Calculated properties

Y$_3$ZrF [Pm$\bar{3}$m, cubic] by r²SCAN+rVV10 -> ΔE$_f$ -0.96 eV per atom
Pd$_6$Cd$_2$H(100) surface [Fm$\bar{3}$m, cubic] by r2SCAN meta-GGA -> surface energy per unit area 1.42 J m-2
LaNi3Ge2 [P63/mmc], (10-13) surface, no spin by r2SCAN meta-GGA -> WF 3.70 eV
SrPd$_2$Bi$_2$ [P2$_1$/m, monoclinic] by r²SCAN+rVV10, from the Fermi surface -> mean plasma frequency 3.95 eV
Sc$_5$SbS$_4$ [Immm, orthorhombic] by G0W0@r²SCAN -> excited-electron lifetime at 2 eV from one-shot GW 2.3 fs, single-shot GW inelastic MFP of excited electrons at 2 eV 0.42 nm, single-shot GW inelastic MFP of excited electrons at 5 eV 0.4 nm, inelastic lifetime τ of 2 eV holes in the G0W0 approximation 7.5 fs, hole λ$_{inel}$ (2 eV, G₀W₀) 3.2 nm
Mg$_2$Sn$_2$SbP$_3$ [C2, monoclinic] by HSE06 hybrid DFT -> computed band gap 1.54 eV
NdIrGe(101) surface [Pnma, orthorhombic] by r2SCAN meta-GGA -> WF 2.64 eV
Na$_2$AgP [Cmcm, orthorhombic] by r2SCAN meta-GGA -> ΔE$_f$ -0.43 eV per atom
Fe$_2$CuGe$_2$ [Pmma, orthorhombic] by r2SCAN meta-GGA -> max. atomic moment 2.37 μ_B, magnetic polarization J 0.00 T, abs(P(E$_F$)) 0.00 %, energy gain of the FM state over the most stable alternative spin configuration -34 meV per magnetic atom
Bi6TaO12 [R-3] by r2SCAN meta-GGA -> ratio of the second-largest to the largest principal plasma energy 1, flat-surface solar absorptance 82 %, visible light transmittance of a film 10 nm thick 88 %, quasi-static Q$_{LSPR}$ (−ε$_1$/ε$_2$) at 633 nm 0.00, reflectivity at 633 nm 15 %, polarised reflectance contrast ΔR at 633 nm 1 points
Ti2SnO6 [Pbcn], temperature: 300, grain: 20 by Boltzmann equation in the hybrid HSE06 -> average lattice thermal conductivity at 300 K from the Boltzmann transport equation (HSE06) 6.51 W/m-K, HSE06-BTE phonon thermal conductivity at 300 K, minimised over all directions 5.73 W/m-K, κ$_L$,max/κ$_L$,min at 300 K (HSE06, BTE) 1.32, average fractional linewidth Γ/ω at T = 300 K from the HSE06 phonon BTE 2.37 %, relative weight of the Wigner coherence term in κ$_{lat}$ at 300 K (BTE with the HSE06 hybrid functional) 13.09 %, average lattice thermal conductivity at 300 K for a grain size of 20 nm (HSE06) 2.94 W/m-K
CaNi$_6$Si$_4$ [P$\bar{6}$m2, hexagonal] by r2SCAN meta-GGA -> intrinsic resistivity at 300 K 25.7 μΩ·cm
alpha-GeSe(100) surface by r²SCAN+rVV10 -> E$_{vac}$ − E$_{VBM}$ 4.99 eV [lab value: ionisation energy = 5.12 eV (orthorhombic layered, (100) face, UPS)]
Sr$_5$Ge$_2$Bi [I4/mcm, tetragonal] by r2SCAN meta-GGA -> bulk elastic modulus 33 GPa
Sr$_2$CaTeO$_6$ [P2$_1$/c, monoclinic] by r2SCAN meta-GGA -> ΔE$_f$ -2.62 eV per atom
Zr$_4$CuO$_2$(010) surface [Cmcm, orthorhombic] by r2SCAN meta-GGA -> WF 3.30 eV